First-principles data

| Compound | Symmetry | System | Theory | Average volume per atom [Å^3/atom] | expt. |
|---|---|---|---|---|---|
| Fe4Pd2AlBi | R3m | - | PET-OMat-S (machine-learned potential) | 15.0 | - |
| InNbC2 | P63mc | - | GGA-PBEsol | 15.2 | - |
| 6H-cadmium diiodide | P-3m1 | under biaxial strain of +3% in the (0001) plane | PET-OMAD-S+D3(BJ) (machine-learned potential) | 33.4 | unstrained CdI2 (P3m1): volume 35.47 Å³/atom (diffraction) |
| Ni2NBr | P3m1 | at a pressure of 5 GPa | GGA-PBEsol | 13.2 | - |
| MnFe6Pt | P4/mmm | - | GGA-PBEsol | 11.7 | - |
| rock-salt strontium monotelluride | Fm-3m | under biaxial strain of -1.6% in the (001) plane | DFT-LDA | 34.0 | - |
| VW7N8 | P3m1 | - | SevenNet-0 (machine-learned potential) | 10.2 | - |
| Y2Se2HI | Pmm2 | under biaxial strain of -3% in the (010) plane | PET-MAD-S 1.6 (machine-learned potential) | 23.6 | - |